Computed values

Cs2FeInF6 (space group Fm-3m)
functional: r²SCAN+U
enthalpy of formation: -2.68 eV atom⁻¹

Mn3FeO4 (space group #23)
functional: r²SCAN+U
enthalpy of formation: -1.81 eV atom⁻¹

Lu4BC5 (space group P4/mmm)
functional: r2SCAN
enthalpy of formation: -0.50 eV atom⁻¹

LaCuSnS3 (space group #11)
functional: PBEsol
enthalpy of formation: -1.13 eV atom⁻¹

Cs2Ta4O11 (space group #156)
functional: PBEsol
enthalpy of formation: -2.73 eV atom⁻¹

LaSc(BO3)2 (space group #148), NSP calculation
functional: r2SCAN
enthalpy of formation: -3.30 eV atom⁻¹

CsPdH (space group #63)
functional: r2SCAN
enthalpy of formation: -0.30 eV atom⁻¹

Rb2ThBr6 (space group #14)
functional: r²SCAN+rVV10
enthalpy of formation: -2.02 eV atom⁻¹

Rb3Te2S (space group P-62m)
functional: r²SCAN+rVV10
enthalpy of formation: -1.03 eV atom⁻¹

AcPaO4 (space group #12)
functional: r2SCAN
enthalpy of formation: -3.93 eV atom⁻¹

Na2NiRhO6 (space group #146)
functional: r²SCAN+U
enthalpy of formation: -1.06 eV atom⁻¹

cadmium hafnate (space group #161)
functional: r2SCAN
enthalpy of formation: -2.77 eV atom⁻¹

PtSi2B2P4 (space group #1)
functional: PBE
enthalpy of formation: -0.38 eV atom⁻¹

Mn4C (space group Pm-3m)
functional: r2SCAN
enthalpy of formation: -0.08 eV atom⁻¹

Co3O5 (space group #2)
functional: PBE+U
enthalpy of formation: -1.09 eV atom⁻¹

CuBrCl (space group #36)
functional: r²SCAN+D4
enthalpy of formation: -0.59 eV atom⁻¹

LiHg (space group #225)
functional: r2SCAN
enthalpy of formation: -0.20 eV atom⁻¹
expt.: LiHg (Pm-3m): formation enthalpy -87 kJ/mol (291 K, thermochemical data quoted from Bichowsky and Rossini)

NaB2F7 (space group #9)
functional: PBE
enthalpy of formation: -2.89 eV atom⁻¹

Re2Be3Si (space group P63/mmc)
functional: r2SCAN
enthalpy of formation: -0.25 eV atom⁻¹

La2Rh9Ga6 (space group #191)
functional: r2SCAN
enthalpy of formation: -0.64 eV atom⁻¹

KBa2GdSe4 (space group #139)
functional: r²SCAN+rVV10
enthalpy of formation: -2.11 eV atom⁻¹

β-NaFeO2-type LISe
functional: PBE
enthalpy of formation: -0.88 eV atom⁻¹

BiZrO3F3 (space group R3), no spin
functional: r2SCAN
enthalpy of formation: -2.44 eV atom⁻¹

alpha-AgVO3 (space group C2/c)
functional: r²SCAN+U
enthalpy of formation: -1.73 eV atom⁻¹